Computed values

[r2SCANh] Al₅Er₃O₁₂ garnet (remark: 4f levels left out): computed least direct gap = 6.22 eV
[DFT (PBEsol)] vacancy-ordered double perovskite SnRb₂Br₆ in Fm-3m: volume = 33.5 Å³/atom
[hybrid DFT (HSE06)] Ni₂Sc in Fd-3m: lattice constant a = 6.879 Å [observed: a = 6.906 Å (diffraction)]
[DFT (LDA)] spinel Sn₃N₄: elastic constant C33 = 282 GPa, elastic constant C44 = 136 GPa, elastic constant C66 = 136 GPa
[B3LYP] rock-salt EuS (remark: without LO-TO splitting): highest zone-center phonon = 158 cm-1 [observed: zone-centre TO phonon = 186.5 cm⁻¹ (cubic, 2 K, IR measurement)]
[hybrid DFT (HSE06)] inverse spinel Fe₂CuO₄ in Imma: computed least direct gap = 2.65 eV
[vdW-DF2] brunogeierite (Fe₂GeO₄): volume = 11.5 Å³/atom [observed: volume = 10.63 Å³/atom (diffraction)]
[r2SCAN+rVV10] wurtzite MgTe: cohesive energy = 3.19 eV per atom [observed: MgTe (phase not stated): cohesive energy = 132 kcal/mol, or 2.86 eV per atom (four-coordinate structure)]
[PBE+D3] chalcopyrite ZnGeP₂ (remark: the highest of several in any direction): LO phonon at Γ = 398 cm⁻¹
[B3LYP] CsInCl3 in I4/m, on the r2SCAN+rVV10 structure: computed least direct gap = 3.09 eV [observed: optical gap = 2.9 eV (charge-ordered distorted double perovskite, 300 K, optical absorbance in diamond anvil cell)]
[BEEF-vdW] scheelite YLiF₄: lattice constant a = 5.252 Å, lattice constant c = 10.926 Å [observed: a = 5.16 Å (single crystal)]
[PBE0] Tl2Te3 in Cc: computed band gap = 1.53 eV [observed: Tl2Te3 (C2/c): band gap = 0.68 eV]
[PBE0] NbSe₃ in P2₁/m: formation energy = -0.78 eV/atom
[DFT (r2SCAN)] chalcopyrite CuTlSe₂: volume = 25.7 Å³/atom [observed: volume = 24.81 Å³/atom (diffraction)]
[G0W0 from r2SCAN, plus r2SCAN's shift by spin-orbit coupling] Tl2Hg3Te4 in C2/c, on the r2SCAN+rVV10 structure: computed least direct gap = 1.28 eV [observed: optical gap = 0.9 eV (at an unstated temperature)]
[HSE06+D3] Pd3Si in Pnma: volume = 13.8 Å³/atom